Calculated properties

Compound & Space group & Theory & Remark & Result & experiment \\
\hline
frohbergite (FeTe₂) & - & r2SCAN+rVV10 & - & spin moment per Fe atom 0.00 μB & - \\
berthierite (FeSb2S4) & Pnma & vdW-DF-cx & - & spin moment per Fe atom 0.00 μB & - \\
BFe₂O₁₂P₃ & P6₃/m & r2SCAN+D3 & D3 may have made this false & spin moment per Fe atom 3.92 μB & - \\
β-FeSe & P4/nmm & r2SCANh & - & spin moment per Fe atom 3.28 μB & - \\
magnetite (Fe3O4) & Fd-3m & HSEsol & - & spin moment per Fe atom 3.96 μB & ordered moment 4 μB (powder, for Fe, 298 K, A (tetrahedral) site, room temperature uncertain) \\
pyrite FeS₂ & Pa3̄ & HSE & - & spin moment per Fe atom 0.00 μB & - \\
ilmenite FeO₃Ti & R3̄ & vdW-DF-cx & - & spin moment per Fe atom 3.35 μB & ordered moment 4 μB (ilmenite, for Fe) \\
orthorhombic FeSi₂ & - & B3LYP & - & spin moment per Fe atom 0.00 μB & - \\
FeO & Fm-3m & AM05 & - & spin moment per Fe atom 3.24 μB & ordered moment 4.03 μB (for Fe, for the composition Fe₀.₉₉O, at 8 K, by neutron diffraction, on a powder) \\
orthorhombic CuFe₂S₃ & - & revTPSS & - & spin moment per Fe atom 2.89 μB & ordered moment 3.2 μB (for Fe, roughly) \\
CoFe₂Ga & F4̄3m & revTPSS & - & spin moment per Fe atom 2.56 μB; spin moment per Co atom 1.12 μB & - \\
α-Fe₂O₃ & R3̄c & r2SCAN+D3 & - & spin moment per Fe atom 3.69 μB & ordered moment 5 μB (α, corundum, for Fe) \\